DFT results

MVS run on Ca2SnSe3 in P-3m1 finished: theoretical minimum vertical band gap = 1.901 eV
LDA run on GeSiC2 in #187, +1.5% [1-100] uniaxial strain finished: theoretical minimum vertical band gap = 1.600 eV
DD-r²SCANH run on 1T-SnSe2 in #164, under +3% shear between [11-20] and [1-100] finished: theoretical minimum vertical band gap = 2.110 eV; vs experiment: unstrained SnSe2 (P-3m1): smallest direct gap 1.62 eV (optical measurement)
r²SCANh run on AlGa3Sb2As2 in #156, pressure: 4 GPa finished: theoretical minimum vertical band gap = 0.533 eV
HSE run on MgZn2O3 in I-4m2, -2% biaxial strain in the (001) plane finished: theoretical minimum vertical band gap = 3.153 eV; vs experiment: MgZn2O3 (alloy, P63mc): band gap 3.99 eV (film, optical transmission)
HSE run on MgO finished: theoretical minimum vertical band gap = 6.542 eV; vs experiment: band gap 7.7 eV (approximate)
r²SCAN run on RbAuS2 in #127 finished: theoretical minimum vertical band gap = 1.792 eV
B3LYP run on ScNaSe2 in R3m, on the lattice of ScAgSe2 finished: theoretical minimum vertical band gap = 3.503 eV